Simulation summary

| formula | space group | case | functional | remark | result | experiment |
|---|---|---|---|---|---|---|
| CuGaSSe | Pmm2 | on the lattice of CuInSSe | HSE03 | - | calculated band-gap energy 0.61 eV | unstrained CuGaSSe (I-42d): band gap 2.08 eV (experimental value quoted from Samanta) |
| cubic Laves phase LaIr2 | - | -3% biaxial strain in the (001) plane | PET-OMAD-S (machine-learned potential) | - | volume 18.3 Å³ per atom | unstrained LaIr2 (Fd-3m): volume 18.92 Å³/atom (diffraction) |
| beta-Si3N4 | - | +3.6% uniaxial strain along [1-100] | GFN1-xTB (tight binding) | - | mh* (harmonic average over directions) 1.765 m₀; E_strain 10.69 meV/atom; uniaxial stress σ (positive in tension) 8.602 GPa | - |
| β-Mn2V2O7 | C2/m | +1.2% uniaxial strain along [010] | vdW-DF | - | largest single-site spin moment (m_max) 4.389 μB; E_strain 0.439 meV/atom; uniaxial stress σ (positive in tension) 0.864 GPa | unstrained Mn2V2O7 (alpha, triclinic, P-1): ordered moment 5.19 μB (single crystal, for Mn, 4 K, single-crystal neutron diffraction refinement) |
| Lu4AlNbO10 | Cc | +4.5% biaxial strain in the (001) plane, other dimensions held | r2SCAN+D3(BJ) | - | mh* (harmonic average over directions) 6.567 m₀ | - |
| ZnS | P63mc | -0.8% biaxial strain in the (0001) plane | DFT-PBEsol | - | calculated min. direct gap 2.111 eV | unstrained ZnS (zincblende, F-43m): band gap 3.7 eV (300 K) |
| MgZnSi2O6 | Cm | - | DFT (r2SCAN) | - | calculated min. direct gap 4.211 eV | - |
| TiTa | Cmmm | -1.2% uniaxial strain along [100] | DFT-PBE | - | largest Ta–ligand distance in the first coordination shell 2.841 Å; mean ε_trans 0.515 % | - |
| WSe3 | P21/c | - | LAK | doubtful: it includes the strain energy of another functional's geometry | formation energy -0.10 eV atom⁻¹ | - |
| ScInO3 | R3c | -1% biaxial strain in the (10-10) plane | DFT-PBEsol | - | lowest zone-centre optic mode frequency (negative when imaginary) 141.1 cm⁻¹ | - |
| La2O2Te | I4/mmm | - | SevenNet-l3i5+D3(BJ) (machine-learned potential) | - | volume 21.7 Å³ per atom | volume 22.26 Å³/atom (diffraction) |
| orthorhombic MgSiN2 | - | +3% uniaxial strain along [100], other dimensions held | HSE06@PBE | - | calculated band-gap energy 5.17 eV | unstrained MgSiN2 (wurtzite-type superstructure, orthorhombic, Pna21): band gap 5.6 eV (powder, X-ray absorption and emission spectroscopy) |
| InS | - | two-dimensional (2D) nanosheet, +2.4% uniaxial strain along a shortest lattice vector | DFT-PBEsol | - | mean distance to the closest neighbouring atom 2.516 Å; vertical height h between the lowest and highest atoms 5.124 Å; shortest S–X distance (X in the first shell) 2.516 Å; largest S–ligand distance in the first coordination shell 2.530 Å; in-plane transverse strain -0.778 % | - |
| Zn2PCl | P-6m2 | - | DFT (LDA) | - | volume 19.1 Å³ per atom | - |
| ordered W0.5Mo0.5S3 | P4/mmm | at 4 GPa | vdW-DF-C09 | doubtful | mean density of states in a window of roughly ±0.2 eV centred on EF 0.625 states/eV per atom | - |
| cubic AlAs | - | +3% uniaxial strain along [001] | PBE+D3(BJ) | - | lowest zone-centre optic mode frequency (negative when imaginary) 352.9 cm⁻¹; orientationally averaged electronic relative permittivity εr,∞ 9.427 | unstrained AlAs (zinc-blende, F-43m): electronic permittivity 8.2 |
| Ge2SbInTe5 | P3m1 | P3m1 order with 40% unlike pairs | hybrid DFT (HSE06) | - | calculated band-gap energy 0.00 eV | - |
| Sn2HfTiO6 | I4mm | at 8 GPa | DFT-PBEsol | - | ΔV/V -5.525 % | - |
| FeB4 | Pnnm | +3% biaxial strain in the (010) plane | vdW-DF-C09 | - | mean density of states in a window of roughly ±0.2 eV centred on EF 0.317 states/eV per atom | - |
| PbGe | I-4m2 | - | MACE-MPA-0 (machine-learned potential) | - | formation energy 0.27 eV atom⁻¹ | - |
| HfTa2C3 | P-3m1 | -0.5% uniaxial strain along [1-100] | DFT-PBE | - | calculated band-gap energy 0.00 eV | - |
| α-MgCl2 | R-3m | at 4 GPa | PBE+D3(BJ) | - | lattice constant a 3.524 Å; c lattice constant 16.37 Å; theoretical density 2.693 g cm⁻³; mean distance to the closest neighbouring atom 2.456 Å; shortest Cl–X distance (X in the first shell) 2.456 Å; largest Cl–ligand distance in the first coordination shell 2.456 Å | MgCl2 (chloromagnesite, R-3m) at ambient pressure: a = 3.632, c = 17.795 Å (298 K, X-ray diffraction); MgCl2 (rhombohedral, R-3m) at ambient pressure: density 2.32 g/cm³ |
| K3As5O9 | P31m | - | DFT (r2SCAN) | - | formation energy -1.52 eV atom⁻¹ | - |
| monoclinic Na2CO3 | - | - | PBE+D3 | doubtful | mh* (harmonic average over directions) 3.040 m₀ | - |
| PbGe2Te3 | P-3m1 | - | DFT-PBEsol | - | formation energy -0.17 eV atom⁻¹ | - |
| Sc3GaAlN5 | Cm | - | DFT (LDA) | - | mh* (harmonic average over directions) 0.468 m₀ | - |
| Sn2ZrSe6 | - | two-dimensional (2D) nanosheet | HSE06@PBE | - | ionization energy 6.34 eV | - |
| NaScF4 | P-6 | -1% biaxial strain in the (11-20) plane | DFT-PBEsol | - | calculated band-gap energy 6.01 eV | - |
| SnSi2 | P-3m1 | - | DFT (LDA) | - | mean density of states in a window of roughly ±0.2 eV centred on EF 0.289 states/eV per atom | - |
| Hf3Cr2Al3 | P63/mcm | - | MACE-MPA-0 (machine-learned potential) | without LO-TO splitting | highest-frequency Γ mode without LO–TO splitting 284 cm⁻¹ | - |
| Cd3Mg3SSe5 | P3m1 | - | DFT-PBEsol | - | theoretical density 4.356 g cm⁻³; mean distance to the closest neighbouring atom 2.562 Å; lattice constant a 4.234 Å; c lattice constant 20.55 Å; average distance from the Mg site to its 4 nearest neighbors 2.562 Å | - |
| Pt2SSe | P-6m2 | on the lattice of Ni2SSe | DFT-PBE | without LO-TO splitting | highest-frequency Γ mode without LO–TO splitting 290 cm⁻¹ | - |